Simulation summary

| Crystal | Symmetry | System | experimental value | Theory | Result |
|---|---|---|---|---|---|
| Si2VZr | Pmn21 | (100) surface, 7.3 Å film | - | LDA | surface energy per unit area 2.16 J/m^2 |
| Ba2Co3O6Sr | C2 | - | - | LDA | magnetic moment per atom 0.74 μB per atom |
| Cd4S3Se | R-3m | As atom occupying a S lattice site (site 2 of 2), 1 in 12 | - | GGA-PBEsol | near-Fermi-level density of states (DOS, window half-width ≈ 0.4 eV) 0.208 states/eV per atom |
| AsSSbTe2 | R3m | - | - | PBE0@PBE | theoretical lowest direct bandgap 0.847 eV |
| AuCa2N | Cmcm | - | a = 3.581, b = 18.064, c = 4.919 Å (diffraction, on the paper's own axes) | r²SCAN | a-axis length 3.536 Å; length of lattice vector b 18.10 Å; length of lattice vector c 4.916 Å |
| AlAs3GaIn | Imm2 | (100) surface, 6.2 Å film | - | GGA-PBEsol | surface energy per unit area 0.71 J/m^2 |
| F6KMg2Na | P4/mmm | O atom occupying a F lattice site (2-fold site), 8.33% O | - | r²SCAN | net spin magnetic moment per cell 1 μ_B; largest atomic spin magnetic moment 0.786 μ_B |
| antimony telluride | - | two-dimensional structure | - | LDA | EA 4.28 eV |
| hexagonal cadmium telluride | - | (10-10) surface, 16.2 Å film | CdTe (P63mc): band gap = 1.47 eV (film, UV-Vis absorption) | HSE06 | theoretical bandgap 1.85 eV |
| GeN4Sn2 | P21/m | (010) surface, 8.3 Å film | - | GGA-PBEsol | average nearest-neighbor distance 1.901 Å; vertical distance between the film's topmost and bottommost nuclei 7.285 Å; shortest interatomic distance 1.743 Å |
| AgCuI2 | P3m1 | - | - | MACE-MPA-0 (machine-learned potential) | ΔEf -0.32 eV per atom |
| HfO2 | P42/nmc | - | HfO2 (phase not stated): band gap = 5.8 eV (approximate value) | HSE06@PBE | theoretical bandgap 6.48 eV |
| chalcopyrite lithium aluminum telluride | - | - | - | MACE-MPA-0 (machine-learned potential) | ΔEf -0.75 eV per atom |
| NiPdSi | P31m | - | - | r²SCAN | a-axis length 6.074 Å; length of lattice vector c 3.511 Å |
| WIrO4 | P21/c | (001) surface, 5.2 Å film | - | r²SCAN | work function Φ 6.11 eV |
| Pt3S4Se2 | - | two-dimensional structure | - | r²SCAN | average nearest-neighbor distance 2.417 Å; vertical height h between the lowest and highest atoms 2.736 Å; a-axis length 6.216 Å; length of lattice vector b 10.77 Å; average distance from Pt to its 6 nearest neighbors 2.430 Å |